FeGeS2 (Pnma) by r2SCAN+rVV10 → formation energy per atom -0.28 eV per atom
nickel titanium telluride NiTi2Te5 (Cmcm) by r2SCAN+rVV10 → formation energy per atom -0.65 eV per atom
intermetallic FePt (Imma) by r2SCAN meta-GGA → formation energy per atom -0.31 eV per atom; vs experimental value: FePt (P4/mmm): formation enthalpy -45.9 kJ/mol (give or take 0.02)
W4B (P-4m2) by r2SCAN meta-GGA → formation energy per atom -0.15 eV per atom